Compound & Space group & System & lab value & Functional & Remark & Result \\
\hline
La$_3$RuZn$_2$ & P4/mmm & - & - & DFT-r2SCAN & without LO-TO splitting & maximum zone-center phonon frequency (no LO-TO splitting) 129 1/cm \\
Al2BP3 & I-4m2 & - & - & DFT-r2SCAN & without LO-TO splitting & maximum zone-center phonon frequency (no LO-TO splitting) 649 1/cm \\
ZnSe & R3m & - & ZnSe (F-43m): thermal conductivity 18 W/(m K) (polycrystal, CVD); ZnSe (cubic, F-43m): thermal conductivity 18 W/(m K) (single crystal) & DFT-PBEsol & - & lowest zone-center optical phonon frequency (negative if imaginary) 35.87 1/cm; isotropic average of the lattice thermal conductivity tensor at 300 K 15.00 W/(m K); 300 K lattice thermal conductivity (LTC) transverse to the c axis 15.29 W/(m K); κ$_l$,avg (300 K, no isotope scattering) 15.67 W/(m K) \\
antiperovskite ZnCo$_3$N & - & - & - & DFT (LDA) & - & magnetic moment per atom 0.35 Bohr magnetons per atom \\
LiZrPdAl & F$\bar{4}$3m & - & - & SCAN & - & calculated band gap 0.92 eV \\
MgHg$_4$Se$_4$Te & I$\bar{4}$m2 & +3.6% biaxial strain parallel to (001), zero out-of-plane strain & - & PET-OMat-S (machine-learned potential) & - & total energy per atom referenced to zero strain 20.08 meV/atom; average in-plane stress (tensile positive) 2.659 GPa \\
ZrTe & P4/nmm & under biaxial strain of +1.2% in the (001) plane & - & HSE06+D3(BJ) & - & calculated band gap 0.00 eV \\
SnSi$_3$ & Imm2 & -0.8% strain applied along the [001] axis & - & M08-HX & - & calculated minimum vertical band gap 2.751 eV \\
BaSrTa$_2$O$_6$ & P4/mmm & - & - & DFT-r2SCAN & - & cell length a 4.062 Å; length of lattice vector c 8.120 Å; volumetric mass density 8.463 g/cc; mean NN distance 2.190 Å; minimum first-shell coordination distance d$_{min}$ of Ba 2.872 Å; longest Ba bond length in the first coordination shell 2.911 Å \\
ZrSSe & P$\bar{3}$m1 & using the PtSSe cell parameters & - & DFT (LDA) & doubtful: it relaxed to a cell whose proportions differ from the given one's by over 8% & density of states N(E) averaged over approximately E$_F$ ± 0.2 eV 0.211 states/eV per atom \\
CaCu2Se2 & P-3m1 & - & - & r²SCAN+SOC & - & formation enthalpy -0.97 eV atom⁻¹ \\
InAl4P5 & R3m & - & - & r²SCAN+D4 & - & m$_e$* 0.34 m0 \\
Sn3Se2I2 & C2/m & on the lattice of Sn3S2I2 & - & rVV10 & - & calculated band gap 0.49 eV \\
MgZn$_4$S$_3$Te$_2$ & Imm2 & +1% strain applied along the [100] axis & - & DFT-PBEsol & - & total energy per atom referenced to zero strain 0.529 meV/atom; stress along the uniaxial loading direction (positive for tension) 0.727 GPa \\
CaGa$_2$Al$_2$ & P4/nmm & - & - & DFT-r2SCAN & - & cell length a 4.309 Å; length of lattice vector c 10.80 Å; volumetric mass density 3.866 g/cc; mean NN distance 2.690 Å \\
AgAlSe$_2$ & P3m1 & +0.75% strain applied along the [1$\bar{1}$00] axis & unstrained AgAlSe2 (I-42d): volume 23.83 Å³/atom (diffraction) & DFT-r2SCAN & - & V/N 21.5 Å³ per atom \\
Ir$_3$InAl$_2$ & P4/mmm & - & - & DFT-HSE06 & - & V/N 14.4 Å³ per atom \\
As$_2$Se$_3$ & C2/m & -1.5% axial strain along [010] at fixed cross-section & - & r²SCAN+D3(BJ) & - & total energy per atom referenced to zero strain 1.940 meV/atom; stress along the uniaxial loading direction (positive for tension) -1.757 GPa \\
Ag5BrI4 & I4/mmm & -2% biaxial strain in the (110) plane & - & GFN1-xTB (tight binding) & - & V/N 27.5 Å³ per atom \\
Ca$_2$ScTaO$_6$ & P4/mmm & - & - & DFT-HSE06 & without LO-TO splitting & maximum zone-center phonon frequency (no LO-TO splitting) 903 1/cm \\
Nb$_2$Rh$_4$ZnHg & Cmmm & - & - & DFT-PBEsol & - & V/N 15.0 Å³ per atom \\
LiLa$_2$AuO$_2$Te$_2$ & P$\bar{4}$m2 & - & - & DFT-PBEsol & - & hole eff. mass (directional harmonic avg.) 0.364 m0; polycrystalline shear modulus in the Voigt-Reuss-Hill approximation 32.19 GPa; E$_{Hill}$ 83.30 GPa; single-crystal elastic constant C11 130.8 GPa; single-crystal elastic constant C12 49.01 GPa \\
Cr$_3$Al & Pm$\bar{3}$n & - & - & DFT-r2SCAN & - & lowest zone-center optical phonon frequency (negative if imaginary) 172.5 1/cm \\
Nb4W & P-1 & - & - & DFT-r2SCAN & - & V/N 17.5 Å³ per atom \\